Computed values

[Meep, on r²SCAN] monoclinic Co6Fe (space group C2/m): ER of the wire-grid polarizer (WGP) at 248 nm = 18.0 dB, optical transmission through the wire-grid polarizer (WGP) at 248 nm = 47 %
[r²SCAN+rVV10] benjaminite Bi7Ag3S12: ρ = 6.84 g/cm3, energy relative to the most stable decomposition products = 2 meV per atom, cohesive energy (E_coh) = 3.31 eV per atom
[G₀W₀@r²SCAN] NiPdSi2 (space group Pmc21): hot-electron lifetime at 2 eV (G0W0) = 9.2 fs, hot-electron inelastic mean free path at 2 eV calculated with G0W0 = 6.6 nm, hot-electron inelastic mean free path at 5 eV calculated with G0W0 = 1.7 nm, G0W0 hole lifetime at 2 eV = 12.7 fs, hole IMFP at 2 eV (G0W0) = 2.8 nm
[r²SCAN+rVV10] tetragonal ZnAg2GeTe4 (space group I-4): ρ = 5.97 g/cm3, energy relative to the most stable decomposition products = -2 meV per atom, cohesive energy (E_coh) = 2.93 eV per atom
[r²SCAN+U] K2V3O8 (space group P4bm): compression modulus = 42 GPa
[an independent-particle absorption spectrum (r²SCAN, shifted to HSE06's gap)] Zn3(AsO4)2 (space group P21/c), gap: HSE06, wavelength: 589, thickness: 500: theoretical absorption onset relative to the band gap = 0.72 eV, n(589 nm) = 1.75, birefringence (λ = 589 nm) = 0.037
[r²SCAN+D4] orthorhombic ZrGeTe4 (space group Cmc2_1): net magnetic moment μ = 0.00 μB/atom
[r2SCAN meta-GGA] Ba2MnO3 (space group C2/c): V/N = 17.4 A^3/atom [experimental value: Ba2MnO3 (Cc): volume 17.88 Å³/atom (diffraction)]
[r²SCAN, with independent particles] tetragonal SnMgY (space group I4/mmm): film k at 365 nm = 2.45, optical constant n of the film at a wavelength of 365 nm = 2.79
[harmonic phonons in HSE06 (as a correction to r²SCAN's)] triclinic calcium pyrovanadate (Ca2V2O7) (space group P-1): average phonon frequency (HSE06) = 389 cm^-1, vibrational zero-point energy (ZPE) with the HSE06 hybrid functional = 72.3 meV per atom, minimum phonon frequency over cell-doubling q-points from HSE06 (negative values denote imaginary frequencies) = 61 cm^-1, upper limit of the phonon spectrum calculated with HSE06 = 1013 cm^-1, HSE06 rms displacement of O along one axis at 0 K = 0.0611 Å, HSE06 mean force constant of O = 249 N/m
[r2SCAN meta-GGA] orthorhombic BiSc2Tm (space group Cmcm): formation energy per atom = -0.53 eV per atom
[r²SCAN with the coupling to phonons] Sc4SiS2 (space group Cmc21): Sommerfeld coefficient γ (r2SCAN, SOC-corrected where applicable) = 14.90 mJ/(mol K²)
[GGA-PBEsol] orthorhombic GaV3N (space group Cmcm): shear modulus G = 91 GPa, E-modulus = 238 GPa
[r²SCAN+rVV10] triclinic Ga2Ge4O12 (space group P-1): compression modulus = 52 GPa
[HSE06 hybrid DFT] ilmenite iron(II) titanate (space group R-3): theoretical minimum direct band gap = 2.03 eV
[r2SCAN meta-GGA] orthorhombic Ga3CuSc2(110) (space group Pmm2): surface formation energy = 1.29 J/m²